At the PBEsol level, Cu4Au4Ge [I4/mmm] shows an incompressibility of 153 GPa.
According to r2SCAN, MoNb2HfC4 [C2/m] (uniaxial strain ε = -1.5% along [001]) has a near-Fermi-level density of states (DOS, window half-width ≈ 0.2 eV) of 0.410 states/eV per atom, a total energy per atom referenced to zero strain of 3.394 meV/atom and a uniaxial tensile stress (negative in compression) of -6.450 GPa.
At the r2SCAN level, CuPtZr4 [I422] (+2% equibiaxial strain in (100)) shows a lattice parameter c of 5.390 Å, a D_calc of 8.650 g/cc, a mean NN distance of 2.775 Å, a shortest Cu–X distance (X in the first shell) of 2.695 Å, a largest Cu–ligand distance in the first coordination shell of 2.876 Å and an ε_zz (z normal to the (100) plane) of -2.447 %.
At the r2SCAN+rVV10 level, cubic GeSe (under 2 GPa pressure) shows an incompressibility of 73 GPa. When GeSe (Pnma) at ambient pressure is measured, the bulk modulus is 37.9 GPa.
According to SCAN, Ta2Mg4O9 [P3c1] (remark: doubtful: it includes the strain energy of another functional's geometry) has a formation enthalpy of -3.13 eV/atom.
According to MACE-MPA-0 (machine-learned potential), NiPt2Ta [I-4m2] (remark: without LO-TO splitting) has a highest Γ-point phonon frequency of 164 cm⁻¹.
According to PBEsol, NiCoSi2 [P2_1] (shear strain of +5.4% between the [010] and [001] directions) has a near-Fermi-level density of states (DOS, window half-width ≈ 0.2 eV) of 0.407 states/eV per atom, a total energy per atom referenced to zero strain of 9.897 meV/atom and a shear stress of 5.344 GPa.
According to PET-OMat-S (machine-learned potential), AlMoGe [I4mm] has an elastic constant C44 of 129.2 GPa and a Poisson's ratio (Hill) of 0.317.
According to r2SCAN+rVV10, C8H6BrN3O2 [P-1] (remark: doubtful: the cell isn't fully relaxed) has a calculated bandgap energy of 2.99 eV.
At the HSE12s level, Rh2MoTaTi2 [P4mm] (at the lattice parameters of Ti2TaMoCu2) shows a calculated bandgap energy of 0.00 eV.
At the PBEsol level, Ba3Al2In4 [C2/m] (at 1.5 GPa) shows a calculated bandgap energy of 0.00 eV.
At the HSE06 level, Mn2Cd5Ga [Pbam] shows a near-Fermi-level density of states (DOS, window half-width ≈ 0.4 eV) of 0.378 states/eV per atom, a DOS spin polarization near E_F of -20.39 % and a largest local spin magnetic moment μ_spin of 4.514 Bohr magnetons.
At the r2SCAN level, TaNbMo2 [Pmmm] (-3% biaxial strain in the (010) plane) shows a lowest zone-center optical phonon frequency (negative if imaginary) of 165.9 cm⁻¹.
At the r2SCAN level, BiSnIn2Au [P3m1] (+3% biaxial (0001) strain at constant perpendicular cell length) shows a mean NN distance of 2.911 Å, a shortest Sn–X distance (X in the first shell) of 2.991 Å and a largest Sn–ligand distance in the first coordination shell of 3.416 Å.
According to r2SCAN, MnO [Cm] has a cell volume per atom of 12.9 Å³ per atom. In the lab, MnO (Fm-3m) shows a volume of 10.98 Å³/atom (diffraction).
According to LDA, Ni2Fe7 [P-3m1] has a net magnetic moment μ of 2.06 μB per atom.
At the HISS level, Ga2AgMg6 [P-62m] shows an incompressibility of 50 GPa.
At the PBEsol level, Zn2Cd2SSeTe2 [Amm2] (-1.6% biaxial strain in the (001) plane) shows a largest S–ligand distance in the first coordination shell of 2.543 Å and an ε_zz (z normal to the (001) plane) of 2.030 %.
At the PET-OMat-S (machine-learned potential) level, Ga3In4BN8 [P3m1] shows a cell volume per atom of 13.2 Å³ per atom.
According to r2SCAN, ZnCoBa2N [P4/mmm] has a formation enthalpy of -0.29 eV/atom.
According to MACE-MPA-0 (machine-learned potential), Cu2Co7Y3 [R-3m] has an incompressibility of 117 GPa.
At the LDA level, Co3FeSc2 [R-3m] (+1.6% equibiaxial strain in (0001)) shows a net magnetic moment μ of 0.38 μB per atom.
At the r2SCAN level, CuRu2Hf [P4/mmm] (under 4 GPa pressure) shows a calculated bandgap energy of 0.00 eV.
At the r2SCAN level, Sn3NiRu2 [Cmmm] shows an incompressibility of 148 GPa.